{"formula": "Mg₂Cd₂S₃Se", "sg": "R3m, #160", "xc": "DFT-PBEsol", "lowest zone-centre optic mode frequency (negative when imaginary) [1/cm]": 36.64, "photon energy at which the absorption coefficient reaches 10 μm⁻¹ [eV]": 3.166, "optical reflectivity at a wavelength of 589 nm [%]": 19.51, "index of refraction at 589 nm": 2.555, "optical constant k at λ = 589 nm": 0.242, "index of refraction at 193 nm": 2.298}
{"formula": "Tl₂ZnSnSe₄", "sg": "I4̄2m, #121", "xc": "SevenNet-0 (machine-learned potential)", "formation enthalpy [eV/atom]": -0.48}
{"formula": "Mg₄GaPb", "sg": "Imma, #74", "xc": "DFT-PBEsol", "density of states within about 0.4 eV of the Fermi energy [states/eV per atom]": 0.352, "relative energy vs. P4/mmm ordering [meV atom⁻¹]": -0.681}
{"formula": "R-phase BFO", "xc": "r²SCAN0", "calculated smallest valence-to-conduction band gap at the same k-point [eV]": 4.788, "largest atomic spin magnetic moment [Bohr magnetons]": 4.155, "measured": "ordered moment = 3.75 μB (R3c, for Fe)"}
{"formula": "rutile TaO2", "sg": "P42/mnm", "case": "+0.75% uniaxial strain along [100]", "xc": "DFT-r2SCAN", "density of states within about 0.2 eV of the Fermi energy [states/eV per atom]": 0.354, "total energy per atom referenced to zero strain [meV atom⁻¹]": 0.316, "uniaxial stress (tension positive) [GPa]": 1.351}
{"formula": "Cd₄Be₃S₆Se", "sg": "R3m, #160", "xc": "PET-OMat-S+D3(BJ) (machine-learned potential)", "lowest zone-centre optic mode frequency (negative when imaginary) [1/cm]": 23.00}
{"formula": "HfNbPtS₆", "sg": "P3m1, #156", "case": "-4.5% biaxial strain in the (0001) plane", "xc": "rev-vdW-DF2", "mean atomic volume [Å³/atom]": 18.8}
{"formula": "yttrium trifluoride (YF₃)", "sg": "P6₃/mmc, #194", "xc": "DFT-HSE06", "calculated smallest valence-to-conduction band gap at the same k-point [eV]": 9.984}
{"formula": "Hf₂AlC MAX phase", "xc": "DFT-HSE06", "formation enthalpy [eV/atom]": -0.79}
{"formula": "BaSn₂Te₃", "sg": "P3̄m1, #164", "case": "+2.4% uniaxial strain along [0001]", "xc": "DFT-PBEsol", "mean atomic volume [Å³/atom]": 34.8}
{"formula": "sulphur trioxide (SO₃)", "sg": "P4̄2₁c, #114", "xc": "r²SCAN+D3(BJ)", "median of the optical transition energies [eV]": 11.55}
{"formula": "pentafluorophenylsilver (AgC₆F₅)", "sg": "Cmcm, #63", "xc": "GLLB-SC", "conduction-band effective mass [m_e]": 1.56}
{"formula": "MoSe2", "sg": "P-6m2", "xc": "DFT (LDA)", "calculated smallest valence-to-conduction band gap at the same k-point [eV]": 1.555, "measured": "MoSe2 (P63/mmc): smallest direct gap = 1.54 eV (spectroscopic ellipsometry)"}
{"formula": "Mn3Al2Si", "sg": "Cmmm", "xc": "DFT-PBEsol", "Hill shear modulus [GPa]": 86.29, "VRH Young's modulus [GPa]": 220.2, "VRH Poisson's ratio": 0.276, "longitudinal acoustic velocity (polycrystalline average) [km/s]": 7.042, "polycrystalline transverse sound velocity [km/s]": 3.915, "Debye temperature (elastic) [K]": 564.9}
{"formula": "Fe₅Si", "sg": "P3̄m1, #164", "case": "-0.5% biaxial strain in the (0001) plane", "xc": "PBEsol+DMFT", "calculated band gap [eV]": 0.00}
{"formula": "α-carbon monoxide", "case": "at 1.5 GPa", "xc": "HSE06+D3", "mean atomic volume [Å³/atom]": 17.7}
{"formula": "Ba₂Bi₂O₅", "sg": "P2₁/c, #14", "case": "at 4.5 GPa", "xc": "SCAN", "directional harmonic mean hole mass ⟨1/mh*⟩⁻¹ [m_e]": 1.444}
{"formula": "Ca3Ga3Sn2VO14", "sg": "P321", "xc": "DFT-r2SCAN", "remark": "doubtful", "optical constant k at λ = 589 nm": 0.075}
{"formula": "Y₃PdNiCuSi₃", "sg": "P6̄, #174", "xc": "DFT-PBEsol", "mean atomic volume [Å³/atom]": 17.2}
{"formula": "LuFeSi", "sg": "Pnma, #62", "xc": "DFT-PBEsol", "density of states within about 0.4 eV of the Fermi energy [states/eV per atom]": 0.985, "Hill shear modulus [GPa]": 66.81, "VRH Young's modulus [GPa]": 173.0, "VRH Poisson's ratio": 0.295, "longitudinal acoustic velocity (polycrystalline average) [km/s]": 4.944, "polycrystalline transverse sound velocity [km/s]": 2.667}
{"formula": "Ca₂Al₂SiGeO₈F₂", "sg": "C2, #5", "xc": "DFT-r2SCAN", "mean atomic volume [Å³/atom]": 11.1}
{"formula": "Rh₄PdNi", "sg": "Amm2, #38", "xc": "DFT-r2SCAN", "formation enthalpy [eV/atom]": 0.08}
{"formula": "Fe₈Co₄PbGe₃", "sg": "P4̄3m, #215", "xc": "DFT-PBEsol", "mean atomic volume [Å³/atom]": 11.8}
{"formula": "Li₂HgSnS₂Te₂", "sg": "C2, #5", "xc": "DFT-r2SCAN", "remark": "doubtful", "directional harmonic mean hole mass ⟨1/mh*⟩⁻¹ [m_e]": 0.378}